Relaxed structures from a DFT study of interstitial B in GeO2 (P3121)

They can include metastable forms and reference structures, such as a clean host or a free molecule. Learned potentials proposed many of the starting structures, and made any amorphous part.

A periodic cell (BGe24O48, charge -1), relaxed in HSE06 with forces of up to 0.16 eV/Å left:
73
Lattice="-4.9875 -8.6387 0 -9.9751 0 0 0 0 -11.3487" pbc="T T T"
Ge -11.085 -1.978 -11.333
Ge -8.33 -5.937 -11.173
O -6.765 -0.692 -10.953
O -4.038 -4.926 -10.809
O -1.713 -0.442 -10.805
O -8.964 -4.555 -10.373
O -8.731 -7.321 -10.203
O -13.804 -7.615 -10.069
O -6.171 -3.239 -10.041
O -11.263 -3.095 -10.012
Ge -7.778 -8.613 -9.523
Ge -5.081 -4.481 -9.493
Ge -7.727 -0.215 -9.537
Ge -10.316 -4.359 -9.262
O -3.832 -1.288 -9.062
O -8.725 -1.528 -8.989
O -11.365 -5.665 -8.879
O -6.18 -5.691 -8.922
O -11.58 -8.4 -8.332
O -4.124 -3.904 -8.158
O -6.932 -8.195 -8.073
O -9.515 -3.884 -7.79
Ge -3.648 -2.312 -7.658
Ge -11.502 -6.816 -7.482
Ge -6.177 -6.724 -7.506
Ge -8.688 -2.397 -7.479
O -2.004 -2.376 -7.105
O -4.572 -7.091 -7.036
O -9.79 -6.932 -6.97
O -7.054 -2.687 -6.979
O -7.177 -6.009 -6.281
O -4.527 -1.715 -6.285
O -9.51 -1.533 -6.211
Ge -13.379 -6.322 -5.871
Ge -8.807 -6.24 -5.73
Ge -6.13 -1.984 -5.68
Ge -1.179 -1.755 -5.694
O -11.873 -5.342 -5.494
O -4.486 -4.936 -5.451
O -6.739 -0.451 -5.155
O -9.266 -4.679 -5.099
O -1.736 -0.227 -5.098
O -13.639 -7.303 -4.403
Ge -10.866 -4.525 -4.389
O -8.843 -7.279 -4.306
O -6.142 -3.025 -4.293
O -11.334 -2.844 -4.344
Ge -5.154 -4.421 -3.957
Ge -7.808 -0.049 -3.822
Ge -7.767 -8.505 -3.746
O -8.861 -1.404 -3.409
O -3.735 -1.236 -3.261
O -6.231 -5.561 -3.2
O -10.86 -5.475 -2.906
O -3.963 -3.989 -2.733
O -9.42 -3.79 -2.387
O -12.019 -8.545 -2.305
O -6.876 -8.072 -2.306
B -9.808 -5.054 -2.148
Ge -3.54 -2.458 -2.035
Ge -8.651 -2.311 -1.946
Ge -6.044 -6.615 -1.839
O -4.405 -6.965 -1.437
O -9.171 -5.948 -1.357
O -7.071 -2.838 -1.425
O -1.942 -2.594 -1.386
Ge -10.789 -7.864 -1.165
O -4.507 -2.024 -0.651
O -9.464 -1.667 -0.543
O -11.79 -6.511 -0.393
O -6.679 -5.919 -0.352
Ge -6.128 -2.247 -0.098
Ge -13.461 -6.489 -0.023

A periodic cell (BGe24O48, charge -1), relaxed in DD-RSH-CAM with forces of up to 0.21 eV/Å left:
73
Lattice="-4.9875 -8.6387 0 -9.9751 0 0 0 0 -11.3487" pbc="T T T"
Ge -11.093 -2.007 -11.332
Ge -8.343 -5.943 -11.174
O -6.777 -0.721 -10.941
O -4.041 -4.978 -10.769
O -1.715 -0.501 -10.787
O -8.943 -4.614 -10.303
O -8.671 -7.341 -10.24
O -13.783 -7.649 -10.09
O -6.129 -3.256 -10.094
O -11.212 -3.128 -10.038
Ge -7.748 -8.61 -9.534
Ge -5.067 -4.466 -9.492
Ge -7.711 -0.219 -9.547
Ge -10.293 -4.359 -9.248
O -8.675 -1.509 -8.957
O -3.786 -1.25 -9.028
O -6.14 -5.653 -8.895
O -11.325 -5.644 -8.842
O -11.584 -8.348 -8.376
O -4.126 -3.843 -8.196
O -6.889 -8.153 -8.131
O -9.539 -3.826 -7.798
Ge -3.657 -2.286 -7.657
Ge -11.515 -6.81 -7.498
Ge -6.169 -6.708 -7.523
Ge -8.7 -2.375 -7.471
O -2.051 -2.353 -7.062
O -4.595 -7.053 -7.016
O -9.845 -6.93 -6.934
O -7.1 -2.668 -6.944
O -7.219 -6.054 -6.336
O -4.58 -1.73 -6.325
O -9.545 -1.545 -6.228
Ge -13.388 -6.334 -5.87
Ge -8.811 -6.28 -5.745
Ge -6.143 -2.003 -5.68
Ge -1.181 -1.781 -5.688
O -11.922 -5.384 -5.416
O -4.49 -4.981 -5.42
O -9.303 -4.754 -5.116
O -6.753 -0.51 -5.12
O -1.731 -0.287 -5.064
O -13.635 -7.355 -4.458
Ge -10.865 -4.563 -4.397
O -11.285 -2.896 -4.382
O -8.792 -7.307 -4.344
O -6.098 -3.045 -4.325
Ge -5.128 -4.414 -3.957
Ge -7.81 -0.054 -3.83
Ge -7.74 -8.505 -3.744
O -8.836 -1.381 -3.362
O -6.174 -5.522 -3.163
O -3.673 -1.221 -3.23
O -10.825 -5.446 -2.9
O -3.943 -3.938 -2.778
O -9.387 -3.777 -2.382
O -12.026 -8.445 -2.35
O -6.874 -8.01 -2.339
B -9.802 -5.015 -2.14
Ge -3.539 -2.446 -2.037
Ge -8.663 -2.303 -1.933
Ge -6.051 -6.588 -1.835
O -4.445 -6.942 -1.397
O -7.094 -2.776 -1.411
O -1.979 -2.596 -1.351
O -9.223 -5.892 -1.31
Ge -10.83 -7.825 -1.193
O -4.541 -2.045 -0.697
O -9.5 -1.704 -0.555
O -11.841 -6.547 -0.401
O -6.723 -5.917 -0.381
Ge -6.128 -2.239 -0.106
Ge -13.487 -6.512 -0.009

A periodic cell (BGe24O48, charge +3), relaxed in DD-RSH-CAM with forces of up to 0.21 eV/Å left:
73
Lattice="-4.9875 -8.6387 0 -9.9751 0 0 0 0 -11.3487" pbc="T T T"
Ge -1.225 -1.942 -11.325
Ge -3.91 -6.182 -11.23
Ge -8.634 -6.091 -11.247
O -6.681 -0.141 -10.968
O -4.384 -4.615 -10.793
O -1.743 -0.385 -10.838
O -9.247 -4.641 -10.644
O -8.789 -7.354 -10.125
O -13.842 -7.255 -9.869
O -11.285 -2.957 -9.936
O -6.159 -2.743 -9.902
Ge -7.67 -8.531 -9.488
Ge -12.716 -8.435 -9.399
Ge -5.214 -4.093 -9.368
Ge -10.227 -4.135 -9.312
O -8.487 -1.248 -8.986
O -3.728 -1.104 -8.898
O -6.145 -5.432 -8.84
O -11.18 -5.429 -8.676
O -6.618 -8.036 -8.221
O -11.718 -8.024 -8.073
O -4.146 -3.717 -8.098
O -9.165 -3.72 -8.047
Ge -5.935 -6.598 -7.595
Ge -8.445 -2.249 -7.559
Ge -3.528 -2.199 -7.592
Ge -10.929 -6.624 -7.499
O -1.868 -2.368 -7.208
O -9.339 -7.035 -7.079
O -4.312 -6.844 -6.993
O -6.839 -2.511 -7.05
O -6.799 -6.115 -6.187
O -4.355 -1.697 -6.169
O -9.362 -1.631 -6.237
O -11.762 -6.054 -5.908
Ge -10.989 -1.946 -5.784
Ge -8.408 -6.431 -5.739
Ge -5.954 -2.028 -5.653
Ge -13.552 -6.461 -5.499
O -9.241 -4.974 -5.341
O -6.621 -0.59 -4.987
O -1.555 -0.524 -5.018
O -3.947 -4.935 -4.855
Ge -10.832 -4.904 -4.757
O -11.29 -3.282 -4.705
O -8.609 -7.449 -4.384
O -6.107 -3.206 -4.42
O -13.609 -7.611 -4.241
Ge -2.68 -0.119 -3.795
Ge -5.151 -4.424 -3.716
Ge -7.703 -0.329 -3.698
O -6.16 -5.742 -3.291
O -3.693 -1.413 -3.321
O -10.913 -5.627 -3.179
O -8.689 -1.663 -3.222
O -11.726 -8.487 -2.31
O -6.882 -8.245 -2.348
O -4.363 -3.886 -2.29
B -10.026 -5.363 -2.216
O -9.255 -4.296 -2.077
Ge -6.223 -6.74 -1.901
Ge -3.692 -2.363 -1.895
Ge -8.72 -2.644 -1.799
O -2.131 -2.625 -1.26
O -4.681 -6.957 -1.189
O -9.881 -6.474 -1.25
O -7.108 -2.693 -1.202
Ge -11.412 -7.517 -0.988
O -7.153 -5.942 -0.678
O -4.635 -1.518 -0.698
O -9.594 -1.855 -0.57
O -12.23 -6.168 -0.399
Ge -6.15 -1.911 -0.035
